Calculated properties

formula & space group & case & method & remark & result & observed \\
\hline
CrPdOSe & Cm & +3.38% shear, axes [010] and [100] & LAK & - & magnetic moment per atom 0.0 μB/atom & - \\
ZrSiC$_{2}$ & R3m & in the NbSiC$_{2}$ lattice & DFT-PBEsol & - & nearest-neighbor distance averaged over all atoms 1.923 Å; mean distance d$_{avg}$ of the 4 nearest atoms from the Zr site 2.100 Å & - \\
CoCuIn & P3m1 & - & SevenNet-l3i5 (machine-learned potential) & without LO-TO splitting & highest Γ-point phonon frequency 194 cm^-1 & - \\
Mn$_{3}$ZnC & Pm$\bar{3}$m & ferromagnetically ordered & DFT-PBEsol & - & magnetic moment per atom 1.3 μB/atom & Mn3ZnC (perovskite, Pm-3m): saturation moment per atom = 0.948 μB (ferromagnetic, per Mn atom) \\
cubic K$_{2}$SnCl$_{6}$ & - & - & PET-OMAD-S (machine-learned potential) & - & mean atomic volume 27 Å3/atom & volume = 27.64 Å³/atom (diffraction) \\
LaPt$_{2}$GeAs & Pmm2 & - & MS2 & doubtful: it includes the strain energy of another functional's geometry & E$_{form}$ -1.0 eV/atom & - \\
K$_{4}$CuFeF$_{8}$ & P4/mmm & - & PBE+U & - & magnetic moment per atom 0.4 μB/atom & - \\
Ti$_{2}$MoN$_{3}$ & Immm & - & AM05 & - & calculated energy gap 0.0 eV & - \\
alpha-WO$_{3}$ & P4/nmm & - & rev-vdW-DF2 & without LO-TO splitting & highest Γ-point phonon frequency 1026 cm^-1 & - \\
CoNiGeSi & P2$_{1}$ & (010) biaxial strain, ε$_{∥}$ = +3%, ε$_{⊥}$ = 0 & DFT (r2SCAN) & - & near-Fermi-level density of states (DOS, window half-width ≈ 0.2 eV) 0.457 states/eV per atom & - \\
Nb2V2CN3 & Imm2 & - & DFT (r2SCAN) & - & lattice parameter a 2.888 Å; b-axis length 11.03 Å; unit-cell edge length c 4.967 Å; density 7.173 g/cm3; nearest-neighbor distance averaged over all atoms 2.115 Å; minimum distance from Nb to its nearest neighbors 2.124 Å & - \\
GaSb & - & - & DFT-PBE & - & empirical Vickers hardness estimate 4.419 GPa; polycrystalline longitudinal sound velocity 4.002 km s⁻¹; polycrystalline shear wave velocity 2.347 km s⁻¹; Debye temperature from elastic wave velocities 249.5 K & Knoop hardness = 450 kgf/mm² (25 g load, orientation-dependent), longitudinal speed of sound = 4.26 km/s (298 K), transverse speed of sound = 2.52 km/s, Debye temperature = 270 K (ZnS type) \\
Na$_{2}$TeO & P31m & - & B3LYP & - & calculated energy gap 1.6 eV & - \\
Fe$_{3}$AlH & Pm$\bar{3}$m & antiferromagnetic order between adjacent (111) planes & DFT-PBEsol & - & mean atomic volume 9 Å3/atom & - \\
CoNi$_{3}$Si$_{4}$ & R3 & +4.5% shear, axes [0001] and [11$\bar{2}$0] & DFT (LDA) & - & calculated energy gap 0.0 eV & - \\
GeSi$_{3}$ & Cmcm & - & DFT (r2SCAN) & - & calculated direct gap E$_{g}$,dir 0.761 eV & - \\
orthorhombic BaPbO$_{3}$ & - & (001) plane strained biaxially by +0.8% & DFT-PBE & - & strain energy 0.951 meV atom⁻¹; mean biaxial stress (tension positive) 1.341 GPa & - \\
HgZn$_{2}$Sn & F$\bar{4}$3m & - & PET-OMat-S (machine-learned potential) & - & mean atomic volume 22 Å3/atom & - \\
TlGaTe$_{2}$ & I4/mcm & - & PET-OMAD-S (machine-learned potential) & - & mean atomic volume 29 Å3/atom & volume = 30.48 Å³/atom (diffraction) \\
Fe$_{7}$Co$_{5}$Ni$_{2}$ & P2/m & - & DFT (r2SCAN) & doubtful: it includes the strain energy of another functional's geometry & E$_{form}$ -0.1 eV/atom & - \\
GeSiCSn & Pmm2 & - & DFT-PBE & - & E$_{form}$ 0.4 eV/atom & - \\
CuGaSSe & Cc & under 4 GPa & DFT-PBEsol & doubtful & minimum distance from Ga to its nearest neighbors 2.274 Å & - \\
Ti$_{2}$PdCu & Pmm2 & - & EAM (force field) & - & Hill shear modulus 30.20 GPa; polycrystalline Young's modulus (Hill) 83.63 GPa; Poisson's ratio (Hill) 0.385; polycrystalline longitudinal sound velocity 4.810 km s⁻¹; polycrystalline shear wave velocity 2.082 km s⁻¹; Debye temperature from elastic wave velocities 278.9 K & - \\
Sn$_{4}$S$_{7}$Se & R3m & - & MACE-MPA-0+D3(BJ) (machine-learned potential) & - & E$_{form}$ -0.5 eV/atom & - \\